With DFT (PBE), we obtain for Al₂NP [R3̄m] an electronic DOS in a window of about ±0.4 eV centered on the Fermi energy of 0.197 states/eV per atom. Calculations on a neutral lanthanum-site vacancy in LaYAl₆ [P6̄m2] (48-atom supercell) with DFT (PBEsol) yield an electronic DOS in a window of about ±0.4 eV centered on the Fermi energy of 0.399 states/eV per atom. Calculations on indium replacing bismuth (site 3 of 3) in CoBi₃ [Pnma] (8.33% In doping) with DFT (PBEsol) yield an electronic DOS in a window of about ±0.4 eV centered on the Fermi energy of 0.658 states/eV per atom. With RPBE, we obtain for a neutral W vacancy (site 1 of 2) in W3MoSi8 [C2/m] (36-atom cell) an electronic DOS in a window of about ±0.4 eV centered on the Fermi energy of 0.106 states/eV per atom. With DFT (PBEsol), we obtain for zinc replacing platinum in W₆RhPt [P4/mmm] (1/4 substitution) an electronic DOS in a window of about ±0.4 eV centered on the Fermi energy of 0.801 states/eV per atom. With DFT (PBEsol), we obtain for Cd substituting for In (site 2 of 5) in Ag4In7Bi [Amm2] (14.3% Cd) (remark: doubtful) an electronic DOS in a window of about ±0.4 eV centered on the Fermi energy of 0.358 states/eV per atom. With r2SCAN meta-GGA, we obtain for C substituting for P in Nb4As3P [Cm] (1 in 6) an electronic DOS in a window of about ±0.4 eV centered on the Fermi energy of 0.297 states/eV per atom. With PBE+D3(BJ), we obtain for germanium replacing indium in InGaPSb [P3m1] (1/9 substitution) an electronic DOS in a window of about ±0.4 eV centered on the Fermi energy of 0.195 states/eV per atom. With DFT-LDA, we obtain for tellurium replacing iodine in MoPI [P6₃mc] (1/8 substitution) an electronic DOS in a window of about ±0.4 eV centered on the Fermi energy of 0.320 states/eV per atom. With DFT (PBE), we obtain for neutral tungsten on the titanium site in TiWAl₆ [P4/mmm] (32-atom supercell) an electronic DOS in a window of about ±0.4 eV centered on the Fermi energy of 0.358 states/eV per atom. Calculations on S substituting for C (site 3 of 3) in Hf3Nb2C5 [C2/m] (1 in 15) with DFT (PBEsol) (remark: doubtful: it relaxed to a cell whose proportions differ from the given one's by over 8%) yield an electronic DOS in a window of about ±0.4 eV centered on the Fermi energy of 0.271 states/eV per atom. With DFT (PBEsol), we obtain for diamond-cubic Ge [Fd3̄m] an electronic DOS in a window of about ±0.4 eV centered on the Fermi energy of 0.038 states/eV per atom, a Hill-averaged shear modulus GH of 48.16 GPa, a Hill-averaged Young's modulus of 116.9 GPa, a c11 of 115.9 GPa, a c12 of 43.94 GPa and a c44 of 58.55 GPa. Experiment gives it a shear modulus of 52 GPa (300 K, sqrt(C44(C11-C12)/2) from single-crystal constants), a Young's modulus of 128 GPa, a C11 of 129.2 GPa (single crystal, 293 K, ultrasonic), a C12 of 48.3 GPa (single crystal, 298 K) and a C44 of 67.1 GPa (diamond structure). Calculations on SnSi5C4Ge2 [P3m1] with PBE+D3(BJ) yield an electronic DOS in a window of about ±0.4 eV centered on the Fermi energy of 0.158 states/eV per atom. With rSCAN, we obtain for antimony replacing vanadium (next to 6 N) in RuVCN [P3m1] (1/8 substitution) (remark: doubtful: the average over energy may be far from the value at the Fermi level itself, and can even change the other way) an electronic DOS in a window of about ±0.4 eV centered on the Fermi energy of 0.591 states/eV per atom. Calculations on Ta3W3N4 [P4mm] with r2SCAN meta-GGA yield an electronic DOS in a window of about ±0.4 eV centered on the Fermi energy of 0.275 states/eV per atom. With PBE+D3(BJ), we obtain for NbMoW₂S₃Se₅ [Pm] an electronic DOS in a window of about ±0.4 eV centered on the Fermi energy of 0.248 states/eV per atom and an alloy formation enthalpy from the Pm parent compounds NbW₃S₃Se₅ and NbMo₃S₃Se₅ of -1.220 meV atom⁻¹. Calculations on AlB2-type YB₂ with DFT (PBEsol) yield an electronic DOS in a window of about ±0.4 eV centered on the Fermi energy of 0.344 states/eV per atom. With r2SCAN meta-GGA, we obtain for Sn₂Pb₂SiGe₅ [C2] an electronic DOS in a window of about ±0.4 eV centered on the Fermi energy of 0.059 states/eV per atom. With DFT (PBE), we obtain for indium replacing hafnium (site 2 of 2) in RuHf₂NbO₈ [Cmm2] (1/4 substitution) (remark: doubtful: the average over energy may be far from the value at the Fermi level itself, and can even change the other way) an electronic DOS in a window of about ±0.4 eV centered on the Fermi energy of 0.305 states/eV per atom and a spin polarisation near the Fermi level of -82.24 %. With DFT (PBEsol), we obtain for Ta2AsP [Imm2] an electronic DOS in a window of about ±0.4 eV centered on the Fermi energy of 0.203 states/eV per atom. With DFT (PBEsol), we obtain for aluminum replacing zinc (6-fold site) in CaZn₅ [P6/mmm] (3.33% Al doping) (remark: doubtful) an electronic DOS in a window of about ±0.4 eV centered on the Fermi energy of 0.329 states/eV per atom. Calculations on Mg3Sc [Pm-3m] with DFT (PBEsol) yield an electronic DOS in a window of about ±0.4 eV centered on the Fermi energy of 0.871 states/eV per atom. Calculations on neutral oxygen at an interstitial site in Ag₉Ga₂Sn [P3̄] (36-atom supercell) with DFT (PBEsol) yield an electronic DOS in a window of about ±0.4 eV centered on the Fermi energy of 0.298 states/eV per atom. Calculations on gallium replacing indium in Au₃In [Pmmn] (12.5% Ga doping) with DFT-LDA yield an electronic DOS in a window of about ±0.4 eV centered on the Fermi energy of 0.296 states/eV per atom. With GFN1-xTB (tight binding), we obtain for nitrogen replacing carbon in Si₃C [Pmn2₁] (1/8 substitution) an electronic DOS in a window of about ±0.4 eV centered on the Fermi energy of 0.179 states/eV per atom. With MS2, we obtain for Co2B [I4/mcm] an electronic DOS in a window of about ±0.4 eV centered on the Fermi energy of 0.560 states/eV per atom, a spin polarisation near the Fermi level of -39.48 % and a maximum spin magnetic moment on a single atom of 1.352 μ_B. Measurements on Co2B (I4/mcm) find an ordered moment of 0.76 μB (tetragonal I4/mcm, for Co, magnetization). With DFT (PBE), we obtain for D03 Mn₃Si (remark: doubtful) an electronic DOS in a window of about ±0.4 eV centered on the Fermi energy of 0.775 states/eV per atom, a spin polarisation near the Fermi level of 81.57 % and a maximum spin magnetic moment on a single atom of 2.523 μ_B. In experiments on it, the ordered moment is 1.72 μB (D0_3, for Mn, 4.2 K, C site). Calculations on a two-dimensional structure of PdTa₂S₃Se₃ with r2SCAN meta-GGA yield an electronic DOS in a window of about ±0.4 eV centered on the Fermi energy of 0.125 states/eV per atom. With DFT (PBEsol), we obtain for copper replacing palladium in LiPd₂Sn [Fm3̄m] (1/16 substitution) an electronic DOS in a window of about ±0.4 eV centered on the Fermi energy of 0.382 states/eV per atom. Calculations on HfMnCoNi [F-43m] with PW91 yield an electronic DOS in a window of about ±0.4 eV centered on the Fermi energy of 0.852 states/eV per atom, a spin polarisation near the Fermi level of -16.04 % and a maximum spin magnetic moment on a single atom of 3.199 μ_B. Calculations on neutral lutetium on the copper site (6-fold site) in LuCu₅ [I4̄m2] (-2% biaxial strain in the (001) plane, 24-atom supercell) with BLYP yield an electronic DOS in a window of about ±0.4 eV centered on the Fermi energy of 0.386 states/eV per atom. With vdW-DF-cx, we obtain for lead replacing indium (site 3 of 3) in La₂CoIn₈ [P4/mmm] (12.5% Pb doping) an electronic DOS in a window of about ±0.4 eV centered on the Fermi energy of 0.527 states/eV per atom.